{"compound": "Mo₂S₃Te", "space_group": "Cm", "system": "nanosheet, thickness 1 layer", "method": "PET-OMat-S+D3(BJ) (machine-learned potential)", "E_form [eV per atom]": -0.73}
{"compound": "monoclinic CuF₂(010) surface", "space_group": "P2₁/c", "system": "9.3 Å thick film", "method": "r2SCAN+D3(BJ)", "N(E) within ~0.2 eV of E_F [states/eV per atom]": 0.740}
{"compound": "Ge₂AsP", "system": "nanosheet", "method": "DFT-LDA", "E_vac − E_CBM [eV]": 4.22}
{"compound": "hcp Al(112̄0) surface", "system": "15.8 Å thick film", "method": "DFT (PBE)", "work function φ [eV]": 4.12, "lab value": "Al (Fm-3m): work function = 4.28 eV (clean metal electrode)"}
{"compound": "PdNiGe₂", "space_group": "Pmn2₁", "method": "DFT (PBE)", "remark": "doubtful: it includes the strain energy of another functional's geometry", "E_form [eV per atom]": -0.27}
{"compound": "Cu₆SeS₅", "space_group": "P3m1", "system": "neutral sulfur monovacancy (site 1 of 5), 36-atom cell, chemical potentials of the pure elements", "method": "r2SCAN meta-GGA", "ΔE_f [eV]": 1.71}
{"compound": "CsScMoWO8", "space_group": "P3m1", "method": "DFT-LDA", "electron effective mass [m_e]": 1.22}
{"compound": "WMo₃S₈", "space_group": "Pmm2", "system": "neutral molybdenum monovacancy (site 1 of 3), 24-atom cell, chemical potentials of the pure elements", "method": "PBE+D3(BJ)", "ΔE_f [eV]": 6.92}
{"compound": "Pb₆S₅Se(100) surface", "space_group": "C2/m", "system": "19.2 Å thick film", "method": "DFT (PBE)", "ionization energy [eV]": 4.35}
{"compound": "L21 Ni₂MgSn(110) surface", "system": "10.8 Å thick film", "method": "r2SCAN meta-GGA", "work function φ [eV]": 4.21}
{"compound": "Zr₄PtPd₃Si₄", "space_group": "Pm", "system": "scandium substituting for zirconium (site 2 of 4), 1-in-8 replacement", "method": "AM05", "remark": "doubtful: it includes the strain energy of another functional's geometry", "ΔE_sub [eV]": 0.21}
{"compound": "Fe₅CoNi₂(010) surface", "space_group": "Cmm2", "system": "9.6 Å thick film", "method": "MACE-MPA-0 (machine-learned potential)", "surface energy σ [J/m^2]": 2.32}
{"compound": "TiO₂-II", "space_group": "Pbcn", "method": "HSEsol", "calculated largest eigenvalue gap in the neighborhood of the Fermi level [eV]": 4.084, "calculated occupied-unoccupied gap [eV]": 4.084, "lab value": "TiO2 (Pbcn): band gap = 3.18 eV (powder, nanostructure, valence-loss EELS and UV-VIS diffuse reflectance)"}
{"compound": "NaZnSb", "space_group": "P4/nmm", "system": "(100) surface, 4.5 Å film", "method": "DFT (PBE)", "ionization energy [eV]": 3.42}
{"compound": "tetragonal ZrO₂(100) surface", "system": "5.4 Å thick film", "method": "r2SCAN meta-GGA", "E_vac − E_CBM [eV]": 2.10, "lab value": "ZrO2 (phase not stated): electron affinity = 2.5 eV"}
{"compound": "Ru3Pt", "space_group": "Imm2", "method": "r2SCAN meta-GGA", "N(E) within ~0.2 eV of E_F [states/eV per atom]": 1.019, "Fermi velocity averaged over the Fermi surface [10⁵ m/s]": 4.126}